Computed values

CaF2 in Fm-3m was studied in PET-MAD (a learned potential that was trained on r2SCAN), at its own relaxed structure and not DFT's, where its E_f equals -4.26 eV/atom. Experimentally, CaF2 (Fm-3m) has a formation enthalpy of -1228 kJ/mol (fluorite, 298.15 K).
alpha-tungsten monoboride in I41/amd was studied in HSE06+D3, where its E_f equals -0.45 eV/atom. In the lab, it shows a formation enthalpy of -71.1 kJ/mol (tetragonal, 298 K).
B2 TiRu in Pm-3m was studied in DFT-HSE06, where its E_f equals -0.99 eV/atom. Experimentally, it has a formation enthalpy of -154 kJ/mol (by calorimetry).
B1 scandium(III) nitride was studied in BEEF-vdW, with its ensemble's spread, where its E_f equals -1.89 eV/atom. When ScN (Fm-3m) is measured, the formation enthalpy is -313.8 kJ/mol (298.15 K).
ReB4 (rhenium tetraboride) in P63/mmc was studied in vdW-DF-cx, where its E_f equals -0.20 eV/atom.
orthorhombic lanthanum gallium oxide was studied in r2SCANh, where its E_f equals -3.00 eV/atom.
Within optB86b-vdW, tetragonal erbium(III) phosphate is found to have an E_f of -3.20 eV/atom. Experimentally, it has a formation enthalpy of -1985 kJ/mol (powder, 298 K, oxide-melt drop solution calorimetry).
Within BLYP, CsErZnTe3 in Cmcm is found to have an E_f of -1.17 eV/atom.
thiospinel CuV2S4 was studied in PBE+D3, where its E_f equals -0.81 eV/atom.
Within vdW-DF-cx, BaCuTeF in P4/nmm is found to have an E_f of -1.98 eV/atom.
monoclinic CuF2 in P21/c was studied in DFT-PBE, where its E_f equals -1.51 eV/atom. Measurements on it find a formation enthalpy of -542.7 kJ/mol (298 K).
Within revTPSS, CdCl2-type nickelous iodide (remark: it relaxed far from the starting structure) is found to have an E_f of -0.12 eV/atom. In experiments on NiI2 (R-3m), the formation enthalpy is -22.4 kcal/mol (298 K).
Within rVV10, Ce2O3 (dicerium trioxide) in P-3m1 is found to have an E_f of -3.52 eV/atom. Measurements on it find a formation enthalpy of -429.31 kcal/mol (hexagonal, 298.15 K, oxygen bomb calorimetry).
Within DFT-r2SCAN, CsCl-type ScRh is found to have an E_f of -1.08 eV/atom. In the lab, ScRh (Pm-3m) shows a formation enthalpy of -189 kJ/mol.
K3NaSn3Se8 in P4/nbm was studied in DFT-PBEsol, where its E_f equals -0.75 eV/atom.
tetragonal yttrium(III) phosphate was studied in BEEF-vdW, where its E_f equals -3.04 eV/atom.
Within DFT-HSE06, RbCuZrS3 in Cmcm is found to have an E_f of -1.44 eV/atom.
Cr3B4 in Immm was studied in BEEF-vdW, with its ensemble's spread, where its E_f equals -0.45 eV/atom. In experiments on it, the formation enthalpy is -281.2 kJ/mol, or -0.4163 eV/atom (orthorhombic, 298 K).
Within DFT-PBE, BaSnS2 in P21/c is found to have an E_f of -1.33 eV/atom.
Within rev-vdW-DF2, CdI2-type zirconium(IV) selenide is found to have an E_f of -1.37 eV/atom.
X2-yttrium oxyorthosilicate was studied in r2SCAN+rVV10, where its E_f equals -3.71 eV/atom. When Y2SiO5 (C2/c) is measured, the formation enthalpy is -2868 kJ/mol (high-temperature drop solution calorimetry).
antifluorite dipotassium selenide in Fm-3m was studied in rVV10, where its E_f equals -1.16 eV/atom. As measured, it has a formation enthalpy of -395 kJ/mol, or -1.36 eV/atom (298 K).
Within DFT-PBEsol, B1 titanium(IV) carbide is found to have an E_f of -0.91 eV/atom. Experiment gives it a formation enthalpy of -184.1 kJ/mol (NaCl type, 298 K).
K2Au2SnS4 in P-1 was studied in r2SCAN+D4, where its E_f equals -0.79 eV/atom.